Simulation summary

Q: What does SCAN give for Sr2TaSnO6 [P4/mmm] (remark: doubtful: it includes the strain energy of another functional's geometry)?
A: The heat of formation is -2.77 eV atom⁻¹.

Q: What does DFT (PBE) give for Hf4SiC [Imma]?
A: The cell volume per atom is 19.2 A^3/atom.

Q: What does SevenNet-0 (machine-learned potential) give for GaAlNP [Pmm2]?
A: The elastic Debye temperature θ_D is 412.4 K.

Q: What does PW91 give for PdSi [P63/mmc]?
A: The bulk modulus B_0 is 140 GPa.

In experiments on unstrained SiC (27-layer polytype, R3m), the volume is 10.34 Å³/atom (diffraction).
Task: estimate the EDIP (force field) result for 4H-silicon carbide [P63mc] (-1% biaxial strain parallel to (11-20)).
Answer: cell volume per atom 10.2 A^3/atom

Q: What does GFN1-xTB (tight binding) give for NbWS2Se2 [P-6m2] (+1.5% uniaxial strain along [0001])?
A: The DOS near E_F (about ±0.2 eV) is 0.833 states/eV per atom, the ΔE vs. the undeformed cell is 1.021 meV atom⁻¹ and the applied uniaxial stress (σ > 0 for tension) is 1.080 GPa.

Q: What does rev-vdW-DF2 give for KLiTe [P4/nmm] (+3% biaxial strain parallel to (001))?
A: The calculated smallest direct gap is 2.186 eV.

Q: What does revPBE give for BaPt2Te3 [P41212] (remark: doubtful)?
A: The m_h* (harmonic average over directions) is 1.810 m_e.

In the lab, unstrained TiZn2 (MgZn2 type (C14), P63/mmc) shows a = 5.064, c = 8.21 Å (X-ray diffraction).
Q: What does DFT (PBE) give for TiZn2 [P63/mmc] (-1.5% [11-20] uniaxial strain)?
A: The cell parameter a is 5.070 Å, the lattice constant c is 8.193 Å, the calculated density is 6.566 g/cm3, the average nearest-neighbor distance ⟨d_NN⟩ is 2.614 Å, the shortest center-to-vertex distance in the Zn coordination polyhedron is 2.428 Å and the longest Zn bond length in the first coordination shell is 2.957 Å.

Task: estimate the SevenNet-l3i5 (machine-learned potential) result for NaYZr2O6 [Pmm2].
Answer: wavenumber of the lowest-lying optical phonon at the Brillouin zone centre (negative if imaginary) 29.63 cm^-1

Task: estimate the MACE-MPA-0 (machine-learned potential) result for PbCuSe2 [P4/mmm].
Answer: cell volume per atom 23.7 A^3/atom

Q: What does PBE+U give for Rb2CrO3 [Cmce]?
A: The highest spin moment of any atom is 1.920 μ_B.

Task: estimate the HSE06@PBE result for HfGeSi2O8 [Imm2] (-1% biaxial strain parallel to (001)).
Answer: calculated E_g 4.63 eV

Task: estimate the DFT (PBE) result for Y2MnSe4 [Fd-3m] (with the lattice vectors of Y2ZnSe4).
Answer: average nearest-neighbor distance ⟨d_NN⟩ 2.634 Å and avg. NN distance at the Mn site (4 neighbors) 2.545 Å

Q: What does WC give for Ti3W3C5 [Cm] (+1.6% biaxial strain parallel to (001))?
A: The DOS near E_F (about ±0.4 eV) is 0.367 states/eV per atom.

Task: estimate the rSCAN result for sodium scandium tetrafluoride [R-3m].
Answer: calculated E_g 6.90 eV

Task: estimate the DFT (PBE) result for InAlP2 [P3m1] (remark: doubtful).
Answer: effective mass of electrons 0.38 m_e

Task: estimate the DFT (r2SCAN) result for TaNb4N5 [P-6m2] (+2% [11-20] uniaxial strain).
Answer: average strain perpendicular to the loading direction -0.436 %

As measured, RuTi (Pm-3m) has a melting point of 2130 °C (CsCl type, congruent, assessed from thermal analysis).
Task: estimate the DFT (PBEsol) result for B2 RuTi [Pm-3m].
Answer: DOS near E_F (about ±0.2 eV) 0.254 states/eV per atom, average v_F 7.363 10⁵ m/s and temperature of fusion (T_fus) 2496 K

Q: What does DFT (PBEsol) give for Li2SrTaNbO7 [P4/nmm]?
A: The effective mass of electrons is 0.42 m_e.

Q: What does DFT (PBEsol) give for WSiC2 [R3m] (+2.25% [0001] uniaxial strain)?
A: The cell volume per atom is 11.7 A^3/atom.

Q: What does MACE-MPA-0 (machine-learned potential) give for KIn2CSb [P4mm] (+1.5% biaxial strain parallel to (001))?
A: The cell volume per atom is 29.6 A^3/atom.

Task: estimate the hybrid DFT (HSE06) result for Ba2TiSnO6 [Fm-3m].
Answer: calculated E_g 4.22 eV

Task: estimate the MS2 result for In2Al2N3P [Pmm2].
Answer: cell volume per atom 14.9 A^3/atom